Fe4Sb5O13 [P-1] by MACE-MPA-0 (machine-learned potential) (remark: not the ground state) → lowest optical phonon at the zone centre (negative if imaginary) 50.34 cm⁻¹
C4H12F4O2Se2Sn2 [P-1], 0.5 GPa by r2SCAN+D3(BJ) → lattice constant a 5.601 Å, lattice constant b 7.503 Å, lattice constant c 7.760 Å, density 3.164 g/cm³, mean distance to the nearest neighbour 1.408 Å, shortest distance from O to its first shell of neighbours 1.715 Å
SnSi2O4 [Pmc2_1] by DFT (r2SCAN) → density 4.943 g/cm³, mean distance to the nearest neighbour 1.814 Å, lattice constant a 5.374 Å, lattice constant b 8.381 Å, lattice constant c 7.128 Å, mean distance from the Si site to its first shell of neighbours 1.816 Å
Sc6Lu2SbAs7 [Imm2] by DFT (r2SCAN) → energy of formation -1.5 eV per atom
GaLiK2F6 [Fm-3m], 5 GPa by DFT (r2SCAN) (remark: doubtful) → hole mass (harmonic mean over directions) 2.426 m_e
Co6TiGe6 [P6/mmm] by DFT (PBEsol) → volume 12 Å³ per atom
Al3CoAg2Mo2 [P4mm] by hybrid DFT (HSE06) (remark: doubtful: the run may have ended in a false, metastable or unconverged electronic or spin state) → shear modulus (Hill average) 59.18 GPa, Young's modulus (Hill average) 153.5 GPa, elastic constant C11 204.0 GPa, elastic constant C12 159.8 GPa, elastic constant C13 75.51 GPa, elastic constant C33 154.2 GPa
SnTeSe4 [C2/m] by DFT-LDA (remark: doubtful: it relaxed to a cell whose proportions differ from the given one's by over 8%) → shear modulus (Hill average) 17.38 GPa, Young's modulus (Hill average) 46.68 GPa, Poisson's ratio (Hill average) 0.343
AgNiBa4O8 [Cmmm], +2% axial strain in the [100] direction by PET-OMat-S (machine-learned potential) → volume 16 Å³ per atom
Pd2Co [Immm] by SevenNet-0 (machine-learned potential) → bulk modulus 183 GPa
CuAgNa2Te2 [P-6m2] by SevenNet-0 (machine-learned potential) (remark: without LO-TO splitting) → top optical phonon 177 cm⁻¹
MoNb2Ta2P5 [P-6m2], P-6m2 ordered phase, 7% dissimilar pairs by PET-OMAD-S (machine-learned potential) → volume 15 Å³ per atom
Ca2Sr2SiGe [Imma], ε_biax = +1.5% in the (001) plane by hybrid DFT (HSE06) → longest distance from Ge to its first shell of neighbours 3.128 Å, strain normal to the (001) plane -1.278 %
NaSbSe2 [R-3m] by PET-OMat-S (machine-learned potential) → bulk modulus 36 GPa
AuHfSi2 [P4/nmm] by rev-vdW-DF2 (remark: doubtful: it includes the strain energy of another functional's geometry) → energy of formation -0.3 eV per atom
Mg4Ca3BaP4H4 [I4mm] by PET-OMAD-S (machine-learned potential) → volume 18 Å³ per atom
CuCl2, 2D slab, uniaxial strain ε_yy = -2.4%, y in-plane and ⊥ shortest lattice vector by DFT (PBEsol) → largest spin moment on one atom 0.471 μB, energy relative to the unstrained cell 1.065 meV/atom, uniaxial stress, positive in tension -0.303 N/m
D023 InPd3, ε_biax = -0.5% in the (001) plane by DFT (PBEsol) → energy relative to the unstrained cell 0.277 meV/atom, mean in-plane stress, positive in tension -0.594 GPa
Co4TaTi3 [P4/mmm] by SevenNet-l3i5 (machine-learned potential) → volume 13 Å³ per atom
Ga4HgAs4S [R3m], ε_biax = +1.2% in the (10-10) plane by DFT (r2SCAN) → theoretical smallest direct gap 0.460 eV
Al2GaP3 [Cc], +2% axial strain in the [100] direction by hybrid DFT (HSE06) → theoretical band gap 2.2 eV
double perovskite IrZnLa2O6, 7.5 GPa by OFR2 → density of states within about 0.4 eV of the Fermi level 0.488 states/eV per atom, spin polarisation near the Fermi level -32.92 %, largest spin moment on one atom 0.543 μB [measured: IrZnLa2O6 (monoclinic double perovskite, P21/c) at ambient pressure: ordered moment 0.87 μB (for Ir, 1.8 K, neutron powder diffraction)]
Ga4InPAs4 [R3m] by PBEsol+D3(BJ) (remark: doubtful: the gap is so narrow that the bands may be crossed or inverted) → theoretical band gap 0.1 eV
Cd2Pb4Se3Te3 [Cm], 1.5 GPa by DFT (r2SCAN) → volume 29 Å³ per atom
InRu2Y3 [P4/mmm] by TM → density of states within about 0.2 eV of the Fermi level 0.533 states/eV per atom
BaNi3 [R-3m] by MACE-MPA-0 (machine-learned potential) → energy of formation 0.0 eV per atom
CuSrGe3 [I4mm] by PET-OMAD-S (machine-learned potential) → energy of formation -0.4 eV per atom
CrMo2TiN4 [P3m1] by DFT (r2SCAN) → reflectance at 589 nm 65.70 %, refractive index at 589 nm 2.432, extinction coefficient at 589 nm 4.073, refractive index at 193 nm 2.196, extinction coefficient at 193 nm 1.725
TiFe4In [F-43m], +1.6% biaxial strain in the (111) plane by DFT-LDA (remark: doubtful) → volume 13 Å³ per atom
Hg2Cd2SSe3 [P3m1] by DFT (r2SCAN) → energy of formation -0.5 eV per atom
LiCsTeBr4Cl2 [C2] by sX-LDA → theoretical smallest direct gap 3.178 eV
V2La2C3 [C2/m] by vdW-DF (remark: doubtful: it includes the strain energy of another functional's geometry) → energy of formation -0.4 eV per atom